Computed values

NbCuSi2 (P4/nmm); r²SCAN; resistivity at 300 K (a): 29 μΩ cm; resistivity at 300 K (c): 24 μΩ cm
ZrCuGe2 (P4/nmm); r²SCAN; resistivity at 300 K (a): 20 μΩ cm; resistivity at 300 K (c): 41 μΩ cm
Mn2Au (I4/mmm); GGA-PBEsol; resistivity at 300 K (a): 13 μΩ cm; resistivity at 300 K (c): 68 μΩ cm; vs experiment: resistivity 16 μΩ cm (tetragonal I4/mmm, single crystal, in the basal plane, 300 K, four-point resistivity)
1T-PdTe2; r²SCAN; resistivity at 300 K (a): 22 μΩ cm; resistivity at 300 K (c): 26 μΩ cm; vs experiment: resistivity 24 μΩ cm (hexagonal layered P-3m1, single crystal, in the basal plane, 300 K, four-probe electrical resistivity), resistivity 60 μΩ cm (CdI2 type, ceramic, 300 K, electrical resistivity)
W3Mo (P4/mmm); PBEsol + spin-orbit coupling; resistivity at 300 K (a): 6.0 μΩ cm; resistivity at 300 K (c): 5.9 μΩ cm
Ca2N (R-3m); r²SCAN; resistivity at 300 K (a): 6.7 μΩ cm; resistivity at 300 K (c): 140 μΩ cm
NiPdAs (P-62m); r²SCAN; resistivity at 300 K (a): 40 μΩ cm; resistivity at 300 K (c): 37 μΩ cm
Fe5B2 (Cmmm); GGA-PBEsol; resistivity at 300 K (a): 15 μΩ cm; resistivity at 300 K (b): 20 μΩ cm; resistivity at 300 K (c): 16 μΩ cm
ZrPd2 (I4/mmm); r²SCAN; resistivity at 300 K (a): 13 μΩ cm; resistivity at 300 K (c): 25 μΩ cm
NiPt3 (Cmmm); GGA-PBEsol; resistivity at 300 K (a): 7.1 μΩ cm; resistivity at 300 K (b): 8.1 μΩ cm; resistivity at 300 K (c): 6.5 μΩ cm
Sc5ZrZn4 (P4/mmm); r²SCAN; resistivity at 300 K (a): 44 μΩ cm; resistivity at 300 K (c): 150 μΩ cm
Sc2SbSe (Pmmn); PBEsol + spin-orbit coupling; resistivity at 300 K (a): 37 μΩ cm; resistivity at 300 K (b): 21 μΩ cm; resistivity at 300 K (c): 30 μΩ cm
NiRu3Al4 (Pmmm); r²SCAN; resistivity at 300 K (a): 11 μΩ cm; resistivity at 300 K (b): 7.7 μΩ cm; resistivity at 300 K (c): 10 μΩ cm
Sc4GeTe3 (Cmmm); PBEsol + spin-orbit coupling; resistivity at 300 K (a): 35 μΩ cm; resistivity at 300 K (b): 33 μΩ cm; resistivity at 300 K (c): 28 μΩ cm
MgRu6P4 (P-6m2); r²SCAN; resistivity at 300 K (a): 55 μΩ cm; resistivity at 300 K (c): 32 μΩ cm
orthorhombic Pd2Sn; PBEsol + spin-orbit coupling; resistivity at 300 K (a): 21 μΩ cm; resistivity at 300 K (b): 17 μΩ cm; resistivity at 300 K (c): 24 μΩ cm